DFT results

formula	space group	case	theory	computed min. direct gap [eV]	experiment
Ga$_4$TeSe$_3$	P2/m	-	r2SCAN	0.895	-
SnSiO4	P-421m	(100) surface, 8.9 Å film	PBEsol	1.888	-
TiHfO$_4$(010) surface	Pc	10.0 Å slab	PBE	3.036	-
tetradymite-type Bi$_2$Se$_2$Te	-	-	PBE+D3(BJ)	0.538	Bi2Se2Te (alloy, R-3m): band gap = 0.25 eV (ARPES at 10-80 K)
Pb2SSe	P3m1	(11-20) surface, 10.1 Å film	WC	1.397	bulk PbS0.5Se0.5 (alloy, Fm-3m): band gap = 0.33 eV (300 K)
HgZn4Se4Te	Imm2	(100) surface, 6.3 Å film	AM05	1.505	-
BiSbSe$_2$Te	R3m	two-dimensional (2D) nanosheet, N = 3 layers	PBEsol+D3(BJ)	0.485	bulk BiSbSe2Te (tetradymite solid solution, R-3m): band gap = 0.3 eV (77 K, scanning tunneling spectroscopy)
Ag$_2$S(010) surface	Cmcm	6.9 Å slab	PBEsol	1.532	Ag2S (P21/c): optical gap = 0.9 eV (assuming direct transitions, at an unstated temperature, from a Tauc plot of absorption, on a cold-rolled foil)
MoSTe	Cm	-	PBE+D3(BJ)	1.006	-
SnGeO$_4$(100) surface	P$\bar{4}$2$_1$m	9.3 Å slab	HSE06	3.094	-
Ta$_2$O$_5$(010) surface	Cmmm	13.0 Å slab	PBEsol	1.890	bulk Ta2O5 (Amm2): band gap = 4.0 eV (powder, diffuse reflectance)
NaAsF$_6$(001) surface	Fm$\bar{3}$m	8.1 Å slab	HSE06	7.719	-
β-BiKS$_2$(11$\bar{2}$0) surface	-	8.3 Å slab	HSE06@PBE	2.747	bulk BiKS2 (alloy, Fm-3m): band gap = 1.23 eV (diffuse reflectance)
Al$_2$O$_3$	P3$_1$21	-	r2SCAN	4.286	Al2O3 (α, R-3c): band gap = 8.8 eV (direct)
diamond (C)	-	-	HSE06	7.025	smallest direct gap = 7.02 eV (diamond, single crystal, 295 K, type IIb, optical)
SnSSe	C2/m	-	PBE0@PBE	2.360	-